Calculated properties

- C11H11ClN2O3 [No. 2]: r²SCAN+rVV10 average volume per atom 9.4 Å3/atom
- La6RuIn2 [P-62m]: r2SCAN meta-GGA average volume per atom 31.9 Å3/atom
- Ti4TaAl5 [P4/mmm]: r2SCAN meta-GGA average volume per atom 16.2 Å3/atom
- C9H20N4 [No. 36]: r²SCAN+rVV10 average volume per atom 7.7 Å3/atom; vs experimental value: volume 8.17 Å³/atom (200 K, diffraction)
- SrAlRuO6 [No. 149]: r2SCAN meta-GGA average volume per atom 13.0 Å3/atom
- BaGdAuTe3 [No. 63]: r²SCAN+rVV10 average volume per atom 31.9 Å3/atom
- TlPbYF6 [No. 102]: r2SCAN meta-GGA average volume per atom 20.3 Å3/atom
- Ca3Y3MnSe8 [No. 166]: r²SCAN+rVV10 average volume per atom 25.6 Å3/atom
- C12H10N6 [P-1]: r²SCAN+rVV10 average volume per atom 9.3 Å3/atom
- Co2ZrIn [No. 225]: r2SCAN meta-GGA average volume per atom 15.6 Å3/atom
- RbGeON [No. 29]: r2SCAN meta-GGA average volume per atom 16.2 Å3/atom
- ScPd4Ga [C2/m]: r2SCAN meta-GGA average volume per atom 15.5 Å3/atom
- SrAcCoO4 [Ama2]: r²SCAN+U average volume per atom 13.7 Å3/atom
- LaScNi2Si2 [No. 164]: r2SCAN meta-GGA average volume per atom 17.5 Å3/atom
- MoMnIrSi [No. 216]: r2SCAN meta-GGA average volume per atom 13.4 Å3/atom
- Pd3Ga2Al8 [No. 65]: r2SCAN meta-GGA average volume per atom 16.8 Å3/atom